PET-MAD-S 1.6+D3(BJ) (machine-learned potential) predicts that trigonal SnHf₂O₆ (space group #164) (at 7.5 GPa) has a volume per atom of 10.4 Å³/atom.
PBE predicts that cubic CoSi (space group #225) has a volume per atom of 12.7 Å³/atom.
LDA gives Mg3Cu3P4 (space group P-43m) a volume per atom of 17.3 Å³/atom.
PBE predicts that orthorhombic CdCaAsBr (space group #25) (at 1 GPa) has a volume per atom of 34.5 Å³/atom.
Measurements on ZnCO3 (R-3c) find a volume of 9.39 Å³/atom (diffraction). WC predicts that calcite-type ZnCO₃ has a volume per atom of 9.3 Å³/atom.
PBEsol predicts that Pb2Al3 (space group Immm) has a volume per atom of 22.5 Å³/atom.
MACE-MPA-0 (machine-learned potential) predicts that tetragonal Ta₃SbO₁₀ (space group #99) has a volume per atom of 19.0 Å³/atom.
PBEsol predicts that orthorhombic MoTi₃Si₄ (space group #47) has a volume per atom of 14.1 Å³/atom.
PBEsol predicts that WTiO4 (space group Cmmm) has a volume per atom of 10.8 Å³/atom.
GFN1-xTB (tight binding) predicts that bulk Janus 3R-MoSSe (at 4 GPa) has a volume per atom of 17.5 Å³/atom.
PBEsol predicts that rhombohedral FeMnO₃ (space group #161) has a volume per atom of 9.5 Å³/atom.
When InCuO2 (R-3m) is measured, the volume is 13.60 Å³/atom (diffraction). PBE predicts that trigonal InCuO₂ (space group #156) has a volume per atom of 14.4 Å³/atom.
PBEsol gives Ge8SSe3Te4 (space group C2/m) a volume per atom of 23.2 Å³/atom.
rev-vdW-DF2 gives orthorhombic VTa₂Ti₃N₆ (space group #38) a volume per atom of 9.7 Å³/atom.
PBE predicts that SrRuPt (space group Imma) has a volume per atom of 19.9 Å³/atom.
MACE-MPA-0+D3(BJ) (machine-learned potential) predicts that orthorhombic Mo₂S₃Te (space group #44) (+2.25% biaxial strain in the (010) plane) has a volume per atom of 20.1 Å³/atom.
PBE predicts that hexagonal Ta₅As₆ (space group #193) has a volume per atom of 18.8 Å³/atom.
MACE-MPA-0 (machine-learned potential) gives tetragonal SnAl₂BaO₆ (space group #123) a volume per atom of 11.3 Å³/atom.
r2SCAN gives orthorhombic TiHf₃O₈ (space group #38) a volume per atom of 10.7 Å³/atom.
optB88-vdW predicts that rhombohedral TaZrC₂ (space group #166) has a volume per atom of 12.0 Å³/atom.
When unstrained Ti2N (P42/mnm) is measured, the volume is 12.37 Å³/atom (diffraction). GFN1-xTB (tight binding) gives anti-rutile Ti₂N (-0.5% biaxial strain in the (001) plane) a volume per atom of 12.3 Å³/atom.
r2SCAN gives Hf3ZrO8 (space group P-42m) a volume per atom of 11.1 Å³/atom.
PBEsol predicts that orthorhombic VTiO₄ (space group #65) (-1% uniaxial strain along [001]) has a volume per atom of 10.0 Å³/atom.
r2SCAN predicts that hexagonal Sn₃La₅ (space group #193) has a volume per atom of 34.7 Å³/atom.
rev-vdW-DF2 predicts that HfZr3Si4 (space group Pm) has a volume per atom of 17.4 Å³/atom.
r2SCAN gives orthorhombic VZnO₃ (space group #63) a volume per atom of 14.0 Å³/atom.
PBE+D3(BJ) gives trigonal MoHfS₃Te (space group #156) a volume per atom of 20.3 Å³/atom.
PBEsol gives tetragonal Al₂Ru (space group #139) a volume per atom of 13.7 Å³/atom.
PBE gives rhombohedral Li₂K₂AsBr (space group #160) a volume per atom of 34.3 Å³/atom.
r2SCAN predicts that PbSnSe2 (space group R-3m) (+2.4% uniaxial strain along [11-20]) has a volume per atom of 28.6 Å³/atom.
PET-OMat-S (machine-learned potential) predicts that cubic VZr₃C₄ (space group #221) (-1% biaxial strain in the (110) plane) has a volume per atom of 11.9 Å³/atom.
r2SCAN gives monoclinic Zn₂Pb₃Mg₃S₈ (space group #12) a volume per atom of 20.9 Å³/atom.